1. HfSnO₄ (P4̄m2, no. 115), external pressure of 3 GPa: DFT-PBEsol electron effective mass 0.29 electron masses
2. NaPdSb (P6₃/mmc, no. 194): DFT-HSE06 formation energy -0.50 eV per atom
3. rock-salt GaTe (Fm3̄m, no. 225), [001] axis strained uniaxially by +1.5%: DFT-PBEsol density of states within about 0.2 eV of the Fermi level 0.398 states/eV per atom, mean Fermi velocity 11.38 10⁵ m/s, energy relative to the unstrained cell 0.918 meV/atom, uniaxial stress, positive in tension 1.087 GPa
4. Ti₂PSb (P6₃/mmc, no. 194), [112̄0] axis strained uniaxially by +1%: optB88-vdW volume 18.5 Å³ per atom
5. MgB₄ (Pnma, no. 62), biaxially strained by +1.2% in the (001) plane: DFT-HSE06 lattice constant a 5.516 Å, lattice constant b 4.426 Å, lattice constant c 7.343 Å, density 2.503 g/cm³, mean distance to the nearest neighbour 1.843 Å, shortest distance from Mg to its first shell of neighbours 2.355 Å; vs measured: MgB4 (Pnma): a = 5.464, b = 4.428, c = 7.472 Å (diffraction, on the paper's own axes); unstrained MgB4 (Pnma): density 2.495 g/cm³ (pycnometry)
6. MnAu₂Ag₆ (P1̄, no. 2), [100] axis strained uniaxially by -1%: DFT-PBEsol lattice constant a 3.957 Å, lattice constant b 6.377 Å, lattice constant c 6.498 Å, density 12.30 g/cm³, mean distance to the nearest neighbour 2.802 Å, shortest distance from Au to its first shell of neighbours 2.773 Å
7. PtAg₂Sn₄ (C2/m, no. 12): DFT-PBEsol elastic Debye temperature 207.7 K
8. C₈H₂Cl₄O₄ (C2/m, no. 12), external pressure of 1.5 GPa: rVV10 electron effective mass 2.15 electron masses
9. CaZn (Pm3̄m, no. 221): DFT-r2SCAN density of states within about 0.4 eV of the Fermi level 0.639 states/eV per atom
10. MnFeSn (Pnma, no. 62): DFT-PBEsol volume 14.5 Å³ per atom
11. HfZrCu₂Ga₂ (P6̄m2, no. 187), [0001] axis strained uniaxially by -1%: DFT-HSE06 calculated band gap 0.00 eV
12. Lu₃AlTe₆ (R3̄, no. 148): DFT-PBEsol calculated band gap 0.21 eV
13. LuSc3Ru6Ni2 (R3m): DFT-PBEsol volume 15.4 Å³ per atom
14. PoAsBr (P3m1): rev-vdW-DF2 formation energy -0.34 eV per atom
15. Hf2V3Rh (R-3m), -1% biaxial strain in the (0001) plane: DFT-HSE06 volume 15.9 Å³ per atom
16. Lu2O3 (R-3c): DFT-PBEsol lowest optical phonon at the zone centre (negative if imaginary) 110.8 cm⁻¹, mean electronic relative permittivity 4.348, long-wavelength refractive index (mean over directions) 2.085, birefringence (extraordinary less ordinary index) -0.065; vs measured: Lu2O3 (Ia-3): electronic permittivity 4, refractive index 1.9349 (single crystal, at 589.3 nm, small-prism refractometry)